[r2SCAN+rVV10, quasi-harmonic to first order] cubic F6Rb2Si [Fm-3m, No. 225]: direction-averaged linear expansion coefficient αL(300 K) computed with the r2SCAN functional = 43.4 ×10⁻⁶ K⁻¹, average Grüneisen parameter at 300 K (r2SCAN) = 1.53, thermal pressure coefficient αK_T at 300 K calculated with r²SCAN = 3.14 MPa/K
[r2SCAN, quasi-harmonic to first order] β-Lu2O7Si2: direction-averaged linear expansion coefficient αL(300 K) computed with the r2SCAN functional = 2.1 ×10⁻⁶ K⁻¹, average linear thermal expansion coefficient from 300 to 1000 K calculated with r2SCAN = 3.3 ×10⁻⁶ K⁻¹, average Grüneisen parameter at 300 K (r2SCAN) = 0.43 [experiment: linear thermal expansion coefficient = 5.4 10⁻⁶/K (polycrystal, 295 to 1523 K, dilatometry up to 1250 °C)]
[r2SCAN, quasi-harmonic to first order] rhombohedral CaN2Zr [R-3m, No. 166]: direction-averaged linear expansion coefficient αL(300 K) computed with the r2SCAN functional = 9.6 ×10⁻⁶ K⁻¹, average linear thermal expansion coefficient from 300 to 1000 K calculated with r2SCAN = 10.8 ×10⁻⁶ K⁻¹, average Grüneisen parameter at 300 K (r2SCAN) = 1.99, thermal pressure coefficient αK_T at 300 K calculated with r²SCAN = 4.90 MPa/K
[r2SCAN, quasi-harmonic to first order] hexagonal GeNaO4Rh [P-6, No. 174]: direction-averaged linear expansion coefficient αL(300 K) computed with the r2SCAN functional = 8.6 ×10⁻⁶ K⁻¹, average linear thermal expansion coefficient from 300 to 1000 K calculated with r2SCAN = 10.4 ×10⁻⁶ K⁻¹, average Grüneisen parameter at 300 K (r2SCAN) = 1.37, thermal pressure coefficient αK_T at 300 K calculated with r²SCAN = 4.13 MPa/K
[r2SCAN+rVV10, quasi-harmonic to first order] tetragonal MnNSbTh [P4/nmm, No. 129]: direction-averaged linear expansion coefficient αL(300 K) computed with the r2SCAN functional = 9.3 ×10⁻⁶ K⁻¹, average linear thermal expansion coefficient from 300 to 1000 K calculated with r2SCAN = 9.8 ×10⁻⁶ K⁻¹, average Grüneisen parameter at 300 K (r2SCAN) = 1.14